When ScMoGe in P-62m, no. 189 (nonmagnetic calculation) is calculated with DFT-r2SCAN, the crystallographic density Dx is 6.79 g cm⁻³, the energy of cohesion is 4.94 eV atom⁻¹ and the D(EF) is 1.053 per eV per atom. We ran DFT-HSE06 on MgZn3O4 in P63mc, no. 186 and found that its calculated minimum direct band gap is 3.20 eV. Experiment gives MgZn3O4 (alloy, P63mc) a band gap of 3.83 eV (film, optical absorption). When Zn2GaGeSiAs5 in C2221, no. 20 is calculated with r2SCAN+rVV10, the magnetic moment is 0.0 μB per atom. We ran DFT-r2SCAN on LiCuMgSe2 in P3m1, no. 156 and found that its calculated band gap is 1.4 eV. When BeB10C4 in C2, no. 5 is calculated with DFT-r2SCAN, the ΔHf is 0.0 eV atom⁻¹. When GdCu2O4 in C2/c is calculated with DFT-r2SCAN, the magnetic moment is 0.0 μB per atom. When Sb replacing Te in K2CuNbOTe3 in P21/c, no. 14 is calculated with r2SCAN, against HSE06's band edges, the acceptor ionisation energy (EA − EV) is 1.24 eV and the deepest defect level measured from the nearest band edge is 0.83 eV. We ran DFT-r2SCAN on Sr2ZrTaO6 in P21/c, no. 14 and found that its magnetic moment is 0.0 μB per atom. We ran DFT-r2SCAN on ZrZnAl22As24 in P3m1, no. 156 and found that its magnetic moment is 0.0 μB per atom. When Hg3ZnTe4 in P-43m, no. 215 is calculated with r2SCAN+rVV10, the ΔHf is -0.2 eV atom⁻¹. We ran r2SCAN+rVV10 on GaS (gallium monosulfide) in C2/c, no. 15 and found that its magnetic moment is 0.0 μB per atom. We ran DFT-PBEsol on La9ThAl2N5 in P4/mmm and found that its magnetic moment is 0.0 μB per atom. We ran RPA, on RPBE's structures on the (110) surface plane of L10 TiGa (sites: 2) and found that its CO adsorption energy E_ads calculated within the random-phase approximation (RPA) is -1.14 eV. When Li2HoYTe4 in P2/m, no. 10 is calculated with r2SCAN+rVV10, the crystallographic density Dx is 5.72 g cm⁻³ and the signed distance to the hull of all other phases (positive above) is 37 meV atom⁻¹. We ran DFT-r2SCAN on CsPd3S4 in P6/mmm (remark: the magnetic order is undecided) and found that its magnetic moment is 0.1 μB per atom. When SiOS3 in P31, no. 144 is calculated with DFT-r2SCAN, the volume is 26 A^3/atom. When Sm3AsS3 in R3c, no. 161 is calculated with r2SCAN+rVV10, the volume is 22 A^3/atom. When AcVO4 in Cmce is calculated with DFT-r2SCAN, the ΔHf is -3.3 eV atom⁻¹. When CaGe2O5 in Pbam is calculated with HSE06 with spin-orbit coupling where it matters, over all directions, the electron band mass is 0.33 m_e. We ran DFT-r2SCAN on the (21-4) surface of Ag5CuV2O8 in P1 and found that its specific surface energy is 0.5 J m-2. When the (001) surface of Ca7Ta16TeO48 in Cm is calculated with DFT-r2SCAN (remark: may be polar), the specific surface energy is 1.1 J m-2. We ran DFT-r2SCAN on Bi2MgO6 (magnesium bismuthate) in Pbcn, no. 60 and found that its calculated band gap is 0.0 eV. Experimentally, Bi2MgO6 (P42/mnm) has an optical gap of 1.8 eV (at an unstated temperature, on a degenerate n-type polycrystal). We ran DD-r2SCANH on PbTb2I2 in P-3m1, no. 164 (remark: 4f levels left out) and found that its calculated band gap is 0.4 eV. We ran DFT-r2SCAN on La2GeS in I41/amd, no. 141 and found that its bulk modulus K is 66 GPa.